First-principles data

erbium ferrite orthoferrite, geometry from r2SCAN plus rVV10 nonlocal correlation; HSE (remark: on the structure from r²SCAN+rVV10, of the electrons alone, at long wavelengths); refractive index (RI) 2.23; linear birefringence 0.0576
R-phase bismuth iron oxide; r2SCAN0 (remark: in its own antiferromagnetic order); net magnetic moment μ 0.00 μB/atom; vs experiment: BiFeO3 (perovskite): saturation moment per atom = 0.01 μB (in a saturating field, 5 K, weak ferromagnetism of canted antiferromagnet, epitaxial film, SQUID magnetometry)
B2 zirconium cobalt (Pm-3m, #221); HSEsol; volume per atom 16.5 Å^3/atom; vs experiment: volume = 16.09 Å³/atom (diffraction)
monoclinic AlVTe2O8 (P21/c, #14); BLYP; formation energy from the elements -1.87 eV atom⁻¹
hexagonal CuH (cuprous hydride) (P63mc, #186); LAK; bulk modulus 97 GPa; vs experiment: bulk modulus = 72.5 GPa (298 K, DAC XRD compression)
zinc-blende copper monobromide; GGA-PBE (remark: of the electrons alone, at long wavelengths); refractive index (RI) 2.51; linear birefringence 0.000; vs experiment: refractive index = 2.152 (at 532 nm)
tetragonal HgF (dimercury difluoride) (I4/mmm, #139); PET-OMATPES (a learned potential that was trained on r2SCAN), at its own relaxed structure and not DFT's; volume per atom 18.4 Å^3/atom; vs experiment: volume = 18.25 Å³/atom (diffraction)
triclinic V4O7 (tetravanadium heptoxide) (P-1, #2); HSE (remark: in its own antiferromagnetic order); net magnetic moment μ 0.00 μB/atom